LiNH2 (I-4): theory against experiment

Formation energy
- calculated, MACE-MPA-0+D3(BJ) (machine-learned potential): -0.66 eV/atom
- calculated, vdW-DF-C09: -0.671 eV/atom
- calculated, PBE+D3(BJ): -0.579 eV/atom
- calculated, r2SCAN+D3: -0.596 eV/atom
- expt.: -179.5 kJ/mol, or -0.4651 eV/atom (formation enthalpy, single crystal, 298 K)
- expt.: -182 kJ/mol, or -0.472 eV/atom (formation enthalpy, tetragonal, 298 K)
- expt.: -186.3 kJ/mol, or -0.4827 eV/atom (formation enthalpy, powder)

Lattice constant c
- calculated, PBE+D3(BJ): 10.1 Å
- expt.: 10.28 Å (diffraction)

Lattice constant a
- calculated, PBE+D3(BJ): 4.853 Å
- expt.: 5.037 Å

Volume
- calculated, PBE+D3(BJ): 7.436 Å³/atom
- calculated, MACE-MPA-0+D3(BJ) (machine-learned potential): 7.829 Å³/atom
- calculated, PBE+D3: 7.665 Å³/atom
- calculated, vdW-DF-C09: 7.803 Å³/atom
- calculated, r2SCAN+D3: 7.54 Å³/atom
- expt.: 8.15 Å³/atom (diffraction)
- expt.: 8.13 Å³/atom (diffraction)

Density
- calculated, r2SCAN+D3: 1.26 g/cm³
- calculated, PBE+D3(BJ): 1.282 g/cm³
- expt.: 1.17 g/cm³
- expt.: 1.178 g/cm³ (tetragonal)
- expt.: 1.18 g/cm³ (298 K)

Highest zone-center phonon (calculated without LO-TO splitting)
- calculated, PBE+D3(BJ): 3424 cm⁻¹
- expt.: 3332 cm⁻¹ (asymmetric N-H stretch)